[r²SCAN+D3(BJ)-ATM] HfMoInN (space group P-3m1): enthalpy of formation = -0.6 eV atom⁻¹
[MS-PBEl] Au2 Cr1 O2 (space group P-3m1, No. 164), -1% biaxial strain in the (0001) plane: calculated VBM–CBM gap = 0.0 eV
[r2SCAN] Ge1 Li2 S2 Se2 Sn1 (space group Fmm2, No. 42): enthalpy of formation = -0.8 eV atom⁻¹
[PBEsol] Ge2 Ta2 Ti1 Zr1 (space group I4mm, No. 107) (remark: without LO-TO splitting): top zone-centre optical mode = 262 cm^-1
[r2SCAN] Mg3 Zr1 (space group P4/mmm, No. 123) (remark: doubtful): ħω_p,c = 2.949 eV
[r2SCAN] Ag1 As1 Cu2 Te4 (space group I-42m, No. 121), -0.8% biaxial strain in the (001) plane: minimum optical phonon frequency ω_min at the Γ point (imaginary modes negative) = 36.88 cm^-1
[WC] Cu4 Ir1 Pd3 (space group P4/mmm, No. 123), on the lattice of IrPd3Zn4: calculated VBM–CBM gap = 0.0 eV
[r2SCAN] LuAuF6 (space group R-3) (remark: doubtful: it relaxed to a cell whose proportions differ from the given one's by over 8%): V/N = 16 Å3/atom
[r²SCAN-L] Al3GaP2As2 (space group Amm2), +1.6% uniaxial strain along [100]: E_strained − E_unstrained = 3.058 meV/atom, σ_uniaxial (tensile > 0) = 1.820 GPa
[PBEsol] Au1 Cl2 H1 Na4 (space group P2/m, No. 10): Debye temperature (elastic) = 217.6 K
[AM05] Ag2 Nb1 Zr3 (space group P4/mmm, No. 123), on the lattice of Zr3NbPd2: near-Fermi-level density of states (DOS, window half-width ≈ 0.2 eV) = 1.077 states/eV per atom
[Stillinger-Weber (force field)] S1 Se3 Te1 Zn5 (space group Cm, No. 8), +1% biaxial strain in the (001) plane: E_strained − E_unstrained = 1.682 meV/atom, average in-plane stress (σxx + σyy)/2 (tensile > 0) = 1.139 GPa
[rVV10] As1 Cl4 La4 P1 (space group C2/m, No. 12): near-Fermi-level density of states (DOS, window half-width ≈ 0.2 eV) = 0.392 states/eV per atom
[r2SCAN] Bi1 Br5 Cd1 Cl1 In1 (space group P1, No. 1): harmonic average of the effective mass of holes over crystal directions = 0.727 m0, highest Γ-point phonon frequency of the simulation cell = 192.9 cm^-1, enthalpy of mixing ΔH_mix from the P312 end members InCdBiCl₆ and InCdBiBr₆ = 0.153 meV/atom
[DSH] wurtzite InP (space group P63mc), -0.8% biaxial strain in the (11-20) plane: calculated lowest direct band-gap energy E_dir = 1.478 eV [experiment: InP (P63mc): band gap 1.42 eV (nanostructure, 300 K, photoluminescence)]
[PBEsol] La3 O1 Sc1 (space group Pm-3m, No. 221): near-Fermi-level density of states (DOS, window half-width ≈ 0.2 eV) = 0.895 states/eV per atom, isotropic shear modulus μ (Hill approximation) = 33.50 GPa, Hill-averaged Young's modulus = 85.12 GPa, C11 = 100.8 GPa, C12 = 42.29 GPa, C44 = 36.65 GPa
[rev-vdW-DF2] famatinite Cu3SbS4 (space group I-42m), +2% uniaxial strain along [100]: calculated VBM–CBM gap = 0.0 eV [experiment: unstrained Cu3SbS4 (famatinite, I-42m): band gap 0.74 eV (298 K)]
[PBEsol] Al3 Pd2 Y1 (space group P6/mmm, No. 191), +1.5% biaxial strain in the (10-10) plane: V/N = 18 Å3/atom
[LDA] Al2 Co5 (space group R-3m, No. 166): magnetic moment = 0.8 μB/atom
[r²SCAN+D3(BJ)] In2 Mg1 O6 Sn1 (space group P-3m1, No. 164) (remark: without LO-TO splitting): top zone-centre optical mode = 697 cm^-1
[PBEsol] KGaGeSe4 (space group I-4): C44 = 8.69 GPa, highest Γ-point phonon frequency of the simulation cell = 271.5 cm^-1, ν_VRH = 0.266, vL (polycrystal) = 2.800 km s⁻¹, S-wave velocity of the polycrystalline material = 1.581 km s⁻¹, Debye temperature (elastic) = 170.1 K
[PET-OMAD-S (machine-learned potential)] Mg5 S3 Se2 (space group Cm, No. 8), +1.2% biaxial strain in the (001) plane: V/N = 24 Å3/atom
[PBEsol] Al2 B1 N3 (space group Cc, No. 9): calculated lowest direct band-gap energy E_dir = 3.105 eV
[rMS-RPBEl] Mg5Se2Te3 (space group I-4m2): enthalpy of formation = -1.0 eV atom⁻¹
[SCAN] Au1 Ni1 Sn4 (space group P4/mmm, No. 123): V/N = 22 Å3/atom
[r2SCAN] Pb1 Se2 Zn1 (space group Pmn2₁, No. 31), on the lattice of HgZnSe2: mean nearest-neighbour (NN) spacing = 2.509 angstrom, mean distance between the lead site and the 4 closest atoms = 2.949 angstrom
[PBEsol] Ag1 Ga2 Zn5 (space group C2/m, No. 12), on the lattice of AgGa2Al5: near-Fermi-level density of states (DOS, window half-width ≈ 0.2 eV) = 0.313 states/eV per atom
[LDA] LaCdAsO (space group P4/nmm): minimum optical phonon frequency ω_min at the Γ point (imaginary modes negative) = 58.05 cm^-1
[MACE-MPA-0 (machine-learned potential)] Ag2 Ca1 Sn3 (space group P6/mmm, No. 191): enthalpy of formation = -0.1 eV atom⁻¹
[PBEsol] SrZn2InSi (space group I4mm) (remark: without LO-TO splitting): top zone-centre optical mode = 296 cm^-1
[BEEF-vdW] BaAl2Te4 (space group I422): enthalpy of formation = -0.9 eV atom⁻¹
[SG4] Au3In (space group Pm-3m): near-Fermi-level density of states (DOS, window half-width ≈ 0.2 eV) = 0.312 states/eV per atom, average electron speed at the Fermi level = 11.70 10⁵ m/s